DFT results

We ran Vashishta (force field) on SiO2 (Pna21) (+3% biaxial strain in the (001) plane, other dimensions held) and found that its E$_{strain}$ is 4.394 meV/atom and its avg. in-plane stress (+ = tension) is 1.512 GPa. When CuO (#136) is calculated with DFT-LDA, the atomic volume is 11.2 Å^3/atom. Experimentally, CuO (C2/c) has a volume of 10.13 Å³/atom (diffraction). When TiGe$_2$O$_6$ (#21) (on the lattice of SnGe2O6) is calculated with DFT-LDA, the mean distance to the closest neighbouring atom is 1.747 Å and the average nearest-neighbor distance at the 4-coordinate Ti site is 1.799 Å. We ran DFT-LDA on ordered SnS$_{1.25}$Te$_{0.75}$ (#8) (-1.5% biaxial strain in the (100) plane) and found that its density of states within about 0.4 eV of the Fermi energy is 0.226 states/eV per atom. When MgCdZn$_2$S$_4$ (#156) is calculated with hybrid DFT (HSE06), the calculated VBM–CBM gap is 2.65 eV. When HfO$_2$ (#137) (-1.6% uniaxial strain along [100]) is calculated with DFT (r2SCAN), the calculated minimum direct band gap is 5.279 eV. Measurements on unstrained HfO2 (phase not stated) find a smallest direct gap of 5.9 eV. We ran DFT (PBE) on NiF$_2$ (#136) (on the lattice of MnF2) and found that its Voigt–Reuss–Hill shear modulus is 27.44 GPa, its Hill Young's modulus E$_H$ is 65.87 GPa, its maximum local spin moment is 1.690 μ_B, its isotropic Poisson ratio (VRH) is 0.200 and its longitudinal wave velocity of the polycrystalline aggregate is 4.314 km/s. In the lab, unstrained NiF2 (rutile, P42/mnm) shows a shear modulus of 45.9 GPa (300 K, Hill average from single-crystal elastic constants, ultrasonic pulse), a Poisson's ratio of 0.331 (300 K, Hill average from single-crystal elastic constants, ultrasonic pulse) and a longitudinal speed of sound of 6.147 km/s (300 K, isotropic Hill average from single-crystal elastic constants, ultrasonic pulse). In the lab, unstrained NiF2 (tetragonal, P42/mnm) shows an ordered moment of 2 μB (for Ni, 23 K). We ran SevenNet-0+D3(BJ) (machine-learned potential) on InAlPAs (P3m1) and found that its atomic volume is 24.1 Å^3/atom. We ran DFT (PBE) on ZnSiN2 (R3m) and found that its orientationally averaged effective hole mass (harmonic average) is 0.532 m_e, its Voigt–Reuss–Hill shear modulus is 90.25 GPa, its Hill Young's modulus E$_H$ is 229.6 GPa, its C$_{11}$ is 313.4 GPa and its C$_{12}$ is 109.9 GPa. We ran DFT-LDA on an ultrathin sheet of HfS$_3$ and found that its electron affinity (EA) is 5.14 eV. When W$_2$Mo$_2$Ge$_3$Si$_5$ (#6) is calculated with DFT-LDA (remark: doubtful: it includes the strain energy of another functional's geometry), the ΔE$_f$ is -0.34 eV atom⁻¹. When GaAlP2 (R3m) (-3% biaxial strain in the (0001) plane) is calculated with r2SCAN+D3(BJ), the E$_{strain}$ is 23.74 meV/atom and the avg. in-plane stress (+ = tension) is -6.508 GPa.